According to r2SCAN meta-GGA, Fe<sub>4</sub>Ni<sub>3</sub>Pt<sub>2</sub> in Imm2 has an atomic volume of 12.4 Å³ per atom.
According to DFT (PBEsol), Zr<sub>3</sub>AlN in Cmcm has an atomic volume of 17.1 Å³ per atom.
Experiment gives Rb3AuGe4 (Pmmn) a volume of 32.68 Å³/atom (diffraction). At the DFT-LDA level, Rb<sub>3</sub>AuGe<sub>4</sub> in Pmmn shows an atomic volume of 30.6 Å³ per atom.
According to r2SCAN meta-GGA, VWMoMn in P-43m has an atomic volume of 13.8 Å³ per atom.
According to PET-OMat-S (machine-learned potential), La4LuZr3Bi2Sb2 in C2 has an atomic volume of 29.4 Å³ per atom.
Experimentally, unstrained UBiTe (P4/nmm) has a saturation moment per atom of 0.7333 μB (single crystal, along c, 2 K, VSM magnetisation against field). At the r2SCAN meta-GGA level, UBiTe in P4/nmm (+3% biaxial strain in the (001) plane, other dimensions held) shows a net magnetic moment μ of 0.94 μB/atom.
At the PET-OMat-S (machine-learned potential) level, Ba<sub>2</sub>FeNbO<sub>6</sub> in P4/mmm (P4/mmm order with 33% unlike pairs) shows an atomic volume of 14.0 Å³ per atom.
According to HSEsol, TiZr<sub>3</sub>SSe<sub>7</sub> in P3m1 (+3.6% biaxial strain in the (0001) plane) has a calculated VBM–CBM gap of 0.83 eV.
According to HSE06 hybrid DFT, SnZrO<sub>3</sub> in Amm2 (+1% biaxial strain in the (010) plane, other dimensions held) has a calculated direct gap E<sub>g</sub>,dir of 3.464 eV, a hole effective mass (harmonic mean over directions) of 0.571 m0, a strain-induced change in total energy of 1.952 meV per atom and an average in-plane stress (tensile positive) of 2.536 GPa.
At the r2SCAN meta-GGA level, PdAu<sub>3</sub>Ga<sub>6</sub> in P3m1 (at 4 GPa) shows a volumetric change of -3.593 %.
At the r2SCAN meta-GGA level, Ba2CoKN in P4/mmm shows a mass per unit volume of 4.827 g cm⁻³, an average nearest-neighbour interatomic distance of 2.642 Å, a lattice constant a of 6.067 Å, a cell length c of 3.615 Å and an average nearest-neighbor distance at the 10-coordinate K site of 3.548 Å.
According to PET-OMat-S (machine-learned potential), FeAg<sub>3</sub> in Pm-3m (remark: not the ground state) has a longitudinal wave speed c<sub>L</sub> in a polycrystal of 3.556 km s⁻¹, a transverse wave speed c<sub>T</sub> in a polycrystalline solid of 1.285 km s⁻¹ and a Debye temperature from elastic constants of 169.9 K.